DFT results

triclinic bismuth niobate, Sc_Nb defect (site 1 of 2), 1/4 substitution / hybrid DFT (HSE06) (remark: doubtful) / theoretical widest gap near the Fermi level 1.924 eV [experimental value: undoped BiNbO4 (P-1): band gap = 3.36 eV (powder, diffuse reflectance)]